Calculated properties

compound & space group & theory & result & observed \\
\hline
rutile stannic oxide & P4$_{2}$/mnm & TPSS & theoretical E$_{g}$ 1.28 eV & band gap 3.8 eV (rutile, powder, UV-vis-NIR diffuse reflectance) \\
Be2 Cd1 Hg1 Te4 & I$\bar{4}$2m & r2SCAN meta-GGA & hole effective mass (harmonic mean over directions) 0.235 m_e & - \\